Simulation summary

PBE0@PBE predicts that Al5SbPAs3 [Cm, #8] has a calculated energy gap of 2.22 eV.

rSCAN predicts that zinc-blende gallium(III) arsenide has a calculated energy gap of 0.91 eV. As measured, it has a band gap of 1.4 eV (cubic, 298 K).

GGA-PBE predicts that the (11-20) surface of W2GeSi [P-6m2] (4.7 Å film) has a calculated energy gap of 0.00 eV.

HSE06@PBE gives the (010) PtK2S2 surface [Immm, #71] (6.9-Å-thick slab) a calculated energy gap of 2.45 eV.

LDA gives the (11-20) CuPt-ordered GaInSb2 surface (6.8-Å-thick slab) a calculated energy gap of 0.18 eV. As measured, bulk Ga0.5In0.5Sb (alloy, F-43m) has a band gap of 0.34 eV.

GGA-PBEsol predicts that CoRu [P4/mmm] has a calculated energy gap of 0.00 eV.

HSE06@PBE predicts that Al3SrLiP4 [P-43m, #215] has a calculated energy gap of 2.18 eV.

GGA-PBEsol predicts that In3YAs2Br6 [Fmmm, #69] has a calculated energy gap of 0.00 eV.

LDA predicts that AlGa2N2Sb [Cm, #8] has a calculated energy gap of 0.00 eV.

HSE06 gives anatase-type stannic oxide a calculated energy gap of 2.95 eV. Measurements on SnO2 (phase not stated) find a band gap of 3.5 eV (approximate value, undoped n-type).

PBE+D3(BJ) predicts that the (110) BiLiI4 surface [Imma, #74] (12.5-Å-thick slab) has a calculated energy gap of 1.94 eV.

GGA-PBE predicts that the (010) GaIn5As6 surface [Cm, #8] (6.5-Å-thick slab) has a calculated energy gap of 0.60 eV.

HSE06@PBE gives the (11-20) Cd2PI surface [R3m, #160] (6.5-Å-thick slab) a calculated energy gap of 2.36 eV.

GGA-PBE gives the (100) LiBaTeF surface [P4/nmm, #129] (4.5-Å-thick slab) a calculated energy gap of 2.16 eV.

r2SCAN+D4 gives the (010) surface of CsNC [Amm2] (8.6 Å film) a calculated energy gap of 5.00 eV.

vdW-DF-C09 predicts that a sheet of Mo2SeS3 [Cm] (2 layers) has a calculated energy gap of 1.14 eV. As measured, Mo2SeS3 (alloy, P63/mmc) has an optical gap of 1.79 eV (1 layer, photoluminescence).

HSE06 gives the (11-20) GaInAs2 surface [P3m1, #156] (8.3-Å-thick slab) a calculated energy gap of 1.93 eV. As measured, Ga0.5In0.5As (alloy) has a band gap of 0.8 eV (polycrystal, 100 K, direct, n = 5e16 to 2.5e18 cm-3, photoconductivity).

GGA-PBEsol predicts that the (010) WTa4C5 surface [Immm, #71] (6.6-Å-thick slab) has a calculated energy gap of 0.00 eV.

GGA-PBEsol predicts that the (11-20) surface of CsRbSnF6 [P3m1] (6.2 Å film) has a calculated energy gap of 5.41 eV.

LDA predicts that the (110) NiFe3B2 surface [Fmm2, #42] (3.6-Å-thick slab) has a calculated energy gap of 0.00 eV.

r2SCAN+rVV10 predicts that PbSn3O4 [I4mm, #107] has a calculated energy gap of 0.34 eV.

r²SCAN gives a sheet of CrBr3 a calculated energy gap of 2.31 eV.

GGA-PBEsol gives the (11-20) surface of Ag [R-3m] (5.7 Å film) a calculated energy gap of 0.00 eV. Experiment gives bulk Ag (phase not stated) a band gap of 0 eV (a metal, no gap).

GGA-PBE predicts that the (100) Rh2LaAs2 surface [P4/nmm, #129] (4.3-Å-thick slab) has a calculated energy gap of 0.00 eV. Measurements on bulk Rh2LaAs2 (tetragonal CaBe2Ge2-type, P4/nmm) find a band gap of 0 eV (metallic, no gap).